| compound | symmetry | case | theory | result | experiment |
|---|---|---|---|---|---|
| Fe7Co4Ni3 | P4/mmm, No. 123 | -0.75% uniaxial deformation along [001] | CHGNet 0.3.0 (machine-learned potential) | volume 11.4 Å³/atom | - |
| antiperovskite Sc3InC | Pm-3m | - | GGA-PBEsol | volume 18.2 Å³/atom | - |
| Heusler LiAg2Sn | - | - | GGA-PBE | lowest optical phonon at the zone centre (negative if imaginary) 81.47 cm⁻¹ | - |
| BaSrHf2O6 | Pmm2 | +3.6% uniaxial strain along [001] | PBE0@PBE | calculated band gap 5.99 eV | - |
| rock-salt PbTe | Fm-3m | +1% biaxial strain in the (001) plane, other dimensions held | GGA-PBE | energy relative to the unstrained cell 2.288 meV/atom; mean in-plane stress, positive in tension 1.045 GPa | - |
| K6NiBi3Sb2 | Pmmn | - | GGA-PBE | formation energy -0.32 eV/atom | - |
| Zr2InC MAX phase | - | -1% uniaxial deformation along [0001] | r²SCAN | volume 18.3 Å³/atom | - |
| omega-Ti | - | - | PET-OMat-S (machine-learned potential) | volume 17.1 Å³/atom | Ti (P63/mmc): volume = 17.66 Å³/atom (diffraction) |
| Si3Ge2Sn | P3m1 | -0.5% biaxial strain in the (0001) plane | GGA-PBEsol | energy relative to the unstrained cell 0.662 meV/atom; mean in-plane stress, positive in tension -0.854 GPa | - |
| ZrO2 | Ccce, No. 68 | at the lattice parameters of TiO2 | r²SCAN | mean electronic relative permittivity 5.116; long-wavelength refractive index (mean over directions) 2.262 | unstrained ZrO2 (phase not stated): refractive index = 2.2 (mean index); unstrained ZrO2 (tetragonal, P42/nmc): electronic permittivity = 4.9 (average over directions) |
| Cu2Al3 | P-3m1, No. 164 | -1.6% isotropic strain within the (0001) plane | GGA-PBE | lowest optical phonon at the zone centre (negative if imaginary) 130.4 cm⁻¹ | - |
| Mn2AuAl | Pmmm, No. 47 | +1.5% isotropic strain within the (001) plane | DFT-LDA | net magnetic moment 1.42 μB/atom | - |